{"compound": "orthorhombic ZnGeN2", "space_group": "#33", "system": "under biaxial strain of +4.5% in the (001) plane", "method": "HSE06@PBE", "calculated bandgap [eV]": 2.6, "experiment": "unstrained ZnGeN2 (Pna21): band gap = 3.2 eV (powder, diffuse reflectance at room temperature)"}